| Crystal | Space group | Theory | Result | expt. |
|---|---|---|---|---|
| α-NaFeO2-type HfSrN2 | - | r²SCAN | dE_g/dP -10.6 meV/GPa; calculated slope of E_g versus the natural logarithm of volume 1.77 eV; calculated slope of the minimum direct gap vs. ln(V/V_0) 2.05 eV; hydrostatic bulk modulus 168 GPa | - |
| RhMgCuF6 | P4_2nm | r²SCAN | dE_g/dP 11.3 meV/GPa; calculated slope of E_g versus the natural logarithm of volume -1.19 eV; calculated slope of the minimum direct gap vs. ln(V/V_0) -1.32 eV; hydrostatic bulk modulus 105 GPa | - |
| In2MnBiS6 | P2_1/m | r2SCAN+rVV10 | dE_g/dP -54.7 meV/GPa; calculated slope of E_g versus the natural logarithm of volume 1.94 eV; calculated slope of the minimum direct gap vs. ln(V/V_0) 1.68 eV; slope of ln(magnetic moment) vs. ln(volume) 0.22; hydrostatic bulk modulus 35.5 GPa | - |
| Cu2Bi2O2SeS | P4mm | r²SCAN | dE_g/dP 37.4 meV/GPa; calculated slope of E_g versus the natural logarithm of volume -3.24 eV; calculated slope of the minimum direct gap vs. ln(V/V_0) -4.96 eV; hydrostatic bulk modulus 86.5 GPa | - |
| C2H6N4O | P2_1/c | r2SCAN+rVV10 | dE_g/dP -32.5 meV/GPa; calculated slope of E_g versus the natural logarithm of volume 0.49 eV; calculated slope of the minimum direct gap vs. ln(V/V_0) 0.49 eV; hydrostatic bulk modulus 15.0 GPa | - |
| RhCuF6 | R-3 | r²SCAN | dE_g/dP 9.7 meV/GPa; calculated slope of E_g versus the natural logarithm of volume -0.50 eV; calculated slope of the minimum direct gap vs. ln(V/V_0) -0.50 eV; slope of ln(magnetic moment) vs. ln(volume) 0.03; hydrostatic bulk modulus 50.9 GPa | - |
| CrBr2Cl | C2/m | r2SCAN+U+rVV10 | dE_g/dP -71.9 meV/GPa; calculated slope of E_g versus the natural logarithm of volume 1.33 eV; calculated slope of the minimum direct gap vs. ln(V/V_0) 0.82 eV; slope of ln(magnetic moment) vs. ln(volume) 0.10; hydrostatic bulk modulus 18.5 GPa | - |
| C6H6S6 | P21/c | r2SCAN+rVV10 | dE_g/dP -80.0 meV/GPa; calculated slope of E_g versus the natural logarithm of volume 1.12 eV; calculated slope of the minimum direct gap vs. ln(V/V_0) 1.12 eV; hydrostatic bulk modulus 14.0 GPa | - |
| C11H10N2 | P-1 | r2SCAN+rVV10 | dE_g/dP -119 meV/GPa; calculated slope of E_g versus the natural logarithm of volume 1.30 eV; calculated slope of the minimum direct gap vs. ln(V/V_0) 1.30 eV; hydrostatic bulk modulus 10.9 GPa | - |
| C10H18N2O6Zn2 | P2_1/c | r2SCAN+rVV10 | dE_g/dP 106 meV/GPa; calculated slope of E_g versus the natural logarithm of volume -2.91 eV; calculated slope of the minimum direct gap vs. ln(V/V_0) -2.91 eV; hydrostatic bulk modulus 27.5 GPa | - |
| NiCa6Sb2 | P-62m | r2SCAN+rVV10 | dE_g/dP -13.1 meV/GPa; calculated slope of E_g versus the natural logarithm of volume 0.51 eV; calculated slope of the minimum direct gap vs. ln(V/V_0) 0.66 eV; slope of ln(magnetic moment) vs. ln(volume) 0.70; hydrostatic bulk modulus 38.7 GPa | - |
| AgY2P2O | C2/m | r²SCAN | dE_g/dP -40.6 meV/GPa; calculated slope of E_g versus the natural logarithm of volume 3.71 eV; hydrostatic bulk modulus 91.4 GPa | - |
| HfZnBa2S5 | Cmc2_1 | r2SCAN+rVV10 | dE_g/dP -44.9 meV/GPa; calculated slope of E_g versus the natural logarithm of volume 2.28 eV; calculated slope of the minimum direct gap vs. ln(V/V_0) 1.90 eV; hydrostatic bulk modulus 50.8 GPa | - |
| mullite-type Mn2BiO5 | - | r2SCAN+U | dE_g/dP -2.8 meV/GPa; calculated slope of E_g versus the natural logarithm of volume 0.38 eV; calculated slope of the minimum direct gap vs. ln(V/V_0) 0.43 eV; slope of ln(magnetic moment) vs. ln(volume) 0.28; hydrostatic bulk modulus 137 GPa | bulk modulus 138 GPa (synchrotron powder XRD in diamond anvil cell) |
| C4H5O4NS | P-1 | r2SCAN+rVV10 | dE_g/dP -146 meV/GPa; calculated slope of E_g versus the natural logarithm of volume 1.93 eV; calculated slope of the minimum direct gap vs. ln(V/V_0) 1.50 eV; hydrostatic bulk modulus 13.3 GPa | - |
| TeSO4 | C2/c | r2SCAN+rVV10 | dE_g/dP 10.8 meV/GPa; calculated slope of E_g versus the natural logarithm of volume -0.12 eV; calculated slope of the minimum direct gap vs. ln(V/V_0) -0.40 eV; hydrostatic bulk modulus 11.5 GPa | - |
| C5H4MgN2O5 | P21 | r2SCAN+rVV10 | dE_g/dP -42.3 meV/GPa; calculated slope of E_g versus the natural logarithm of volume 1.49 eV; calculated slope of the minimum direct gap vs. ln(V/V_0) 1.09 eV; hydrostatic bulk modulus 35.2 GPa | - |
| GaLiI3 | P2_1/m | r2SCAN+rVV10 | dE_g/dP -29.5 meV/GPa; calculated slope of E_g versus the natural logarithm of volume 0.45 eV; calculated slope of the minimum direct gap vs. ln(V/V_0) 0.80 eV; hydrostatic bulk modulus 15.3 GPa | - |
| Cu3Ba2O6 | P2/m | r²SCAN | dE_g/dP -6.6 meV/GPa; calculated slope of E_g versus the natural logarithm of volume 0.48 eV; calculated slope of the minimum direct gap vs. ln(V/V_0) 0.42 eV; slope of ln(magnetic moment) vs. ln(volume) 0.34; hydrostatic bulk modulus 72.9 GPa | - |
| CrScBi2O6 | P2_1/c | r2SCAN+U | dE_g/dP 7.5 meV/GPa; calculated slope of E_g versus the natural logarithm of volume -1.33 eV; calculated slope of the minimum direct gap vs. ln(V/V_0) -1.08 eV; slope of ln(magnetic moment) vs. ln(volume) 0.20; hydrostatic bulk modulus 178 GPa | - |
| Bi2Sr6SbP | P2_1/c | r2SCAN+rVV10 | dE_g/dP 52.7 meV/GPa; calculated slope of E_g versus the natural logarithm of volume -1.60 eV; calculated slope of the minimum direct gap vs. ln(V/V_0) -1.60 eV; hydrostatic bulk modulus 30.3 GPa | - |
| verneite (Al2Ca3Na2F14) | - | r²SCAN | dE_g/dP 88.9 meV/GPa; calculated slope of E_g versus the natural logarithm of volume -5.55 eV; calculated slope of the minimum direct gap vs. ln(V/V_0) -5.39 eV; hydrostatic bulk modulus 62.5 GPa | - |
| CrGaCoO4 | P4_122 | r2SCAN+U | dE_g/dP 16.0 meV/GPa; calculated slope of E_g versus the natural logarithm of volume -3.34 eV; calculated slope of the minimum direct gap vs. ln(V/V_0) -3.36 eV; slope of ln(magnetic moment) vs. ln(volume) 0.14; hydrostatic bulk modulus 209 GPa | - |
| CrP2O8 | C2/c | r²SCAN | dE_g/dP 23.9 meV/GPa; calculated slope of E_g versus the natural logarithm of volume -0.73 eV; calculated slope of the minimum direct gap vs. ln(V/V_0) -0.02 eV; slope of ln(magnetic moment) vs. ln(volume) 0.16; hydrostatic bulk modulus 30.5 GPa | - |